TiCrN2 (P4/mmm) was studied in DFT-PBEsol, where its enthalpy of formation equals -1.3 eV/atom.
Within AM05, K4HgP2 (R-3m) is found to have an enthalpy of formation of -0.4 eV/atom.
Ir2SbAsS2 (P21) was studied in PET-OMAD-S+D3(BJ) (machine-learned potential), where its enthalpy of formation equals -0.6 eV/atom.
ordered Al0.625Ga0.375Te0.375Se0.375S0.25 (Pm) was studied in r2SCAN+D3(BJ), where its enthalpy of formation equals -0.7 eV/atom.
K3LiNb4O12 (R3m) was studied in DFT-PBEsol, where its enthalpy of formation equals -2.6 eV/atom.
A 2D form of ordered GeTe0.25S0.75 was studied in MACE-MPA-0 (machine-learned potential), where its enthalpy of formation equals -0.2 eV/atom.
ordered Si0.5Ge0.5O2 (P63) was studied in DFT-r2SCAN, where its enthalpy of formation equals -2.3 eV/atom.
CsI3 (caesium triiodide) (Pnma) was studied in PBE+D3(BJ) (remark: doubtful: it includes the strain energy of another functional's geometry), where its enthalpy of formation equals -1.2 eV/atom. In experiments on it, the formation enthalpy is -361.9 kJ/mol, or -0.9377 eV/atom (298.15 K, National Bureau of Standards evaluation of measurements).
Within DFT-PBE, Cs3RbPd2Bi2As2 (Amm2) is found to have an enthalpy of formation of -0.4 eV/atom.
Si3HfO8 (Pmmm) was studied in DFT-PBEsol, where its enthalpy of formation equals -2.7 eV/atom.
lautite (CuAsS) (Pnma) was studied in MACE-MPA-0 (machine-learned potential), where its enthalpy of formation equals -0.2 eV/atom. When CuAsS (Pnma) is measured, the formation enthalpy is -64.3 kJ/mol (at 298 K, by electromotive force measurements).
Within DFT-PBEsol, ordered Cd0.75Zn0.25S (P-43m) is found to have an enthalpy of formation of -0.7 eV/atom.
Within DFT-PBE, ordered Si0.5Ge0.125Sn0.375 (P2) (remark: doubtful: it includes the strain energy of another functional's geometry) is found to have an enthalpy of formation of 0.1 eV/atom.
Within PBE+D3(BJ), a 2D form of PbZnTe2 (P63mc) (1 layer) is found to have an enthalpy of formation of -0.1 eV/atom.
SbSI (Pnma) was studied in SevenNet-0+D3(BJ) (machine-learned potential), where its enthalpy of formation equals -0.6 eV/atom. Measurements on SbSI (phase not stated) find a formation enthalpy of -25.4 kcal/mol, or -0.367 eV/atom (vapour pressure measurement).
Within PET-OMat-S (machine-learned potential), Ge2SnN4 (R3m) is found to have an enthalpy of formation of 0.1 eV/atom.